{"formula": "N", "sg": "P63/mmc", "case": "+3% uniaxial strain along [11-20]", "xc": "DD-PBE0", "theoretical bandgap energy [eV]": 14.49, "observed": "N2 (Pa-3): optical gap = 8.5 eV (film, 6 K, VUV absorption)"}
{"formula": "SrZrAs2O8", "sg": "C2/m", "case": "at 12 gigapascals", "xc": "HSE06", "theoretical bandgap energy [eV]": 5.60}
{"formula": "K2NaIrH6", "sg": "Fm-3m", "case": "-1.6% biaxial strain parallel to (110)", "xc": "r2SCAN", "mass density [g/cm3]": 3.948, "avg. NN distance rNN [Å]": 1.963, "shortest Ir–X distance (X in the first shell) [Å]": 1.678, "maximum distance from Ir to its first-shell neighbors [Å]": 1.680, "lattice strain Δd/d0 of the (110) planes [%]": 0.844}
{"formula": "ordered Hf0.5Ti0.5Se2", "sg": "P2/m", "case": "at 4 gigapascals", "xc": "HSE06+D3(BJ)", "density of states N(E) averaged over approximately EF ± 0.2 eV [states/eV per atom]": 0.092}
{"formula": "AsTaO4", "sg": "Cm", "xc": "HSE06", "theoretical bandgap energy [eV]": 3.77}
{"formula": "ScHfN2", "sg": "P4/mmm", "xc": "r2SCAN", "phonon resistivity ρph perpendicular to c at room temperature [μΩ·cm]": 10.23, "ρc (phonon-limited, 300 K) [μΩ·cm]": 9.687, "electron-phonon coupling constant λ": 0.411, "electron mean free path (EMFP) at room temperature [nm]": 11.05}
{"formula": "BaAuIn", "sg": "P-6m2", "xc": "PET-MAD-S 1.6 (machine-learned potential)", "bulk modulus [GPa]": 41}
{"formula": "Al3B2P3As2", "sg": "R3m", "case": "ε_biax = +1.5% in the (0001) plane, all other strains zero", "xc": "HSE06", "remark": "without LO-TO splitting", "ω_max(Γ) [cm-1]": 750}
{"formula": "TaV2SiC4", "sg": "P3m1", "case": "ε_biax = +2% in the (10-10) plane, all other strains zero", "xc": "r2SCAN", "avg. NN distance rNN [Å]": 1.966, "shortest C–X distance (X in the first shell) [Å]": 1.926, "maximum distance from C to its first-shell neighbors [Å]": 2.084}
{"formula": "Zr4GaC2S", "sg": "P-6m2", "xc": "HSE06", "theoretical bandgap energy [eV]": 0.00}
{"formula": "BN", "sg": "F-43m", "case": "uniaxial [001] strain of +2.4%", "xc": "TM", "ΔE vs. the undeformed cell [meV per atom]": 7.372, "axial stress under uniaxial loading (tensile positive) [GPa]": 17.35}
{"formula": "Sr2PBr", "sg": "I4_1/amd", "xc": "optB88-vdW", "elastic tensor component C33 [GPa]": 54.32, "elastic tensor component C44 [GPa]": 17.75, "max. Γ phonon freq. (computed cell) [cm-1]": 262.9, "Poisson's ratio (Voigt–Reuss–Hill average)": 0.228, "polycrystalline longitudinal elastic wave velocity vl [km s⁻¹]": 4.179, "polycrystalline shear wave velocity [km s⁻¹]": 2.482}